DFT results

Compound, Symmetry, System, Theory, Volume [Å³ per atom], observed
CuO (copper monoxide), "P4₂/mmc, no. 131", -0.8% uniaxial strain parallel to [100], DFT-LDA, 10.2, unstrained CuO (C2/c): volume = 10.13 Å³/atom (diffraction)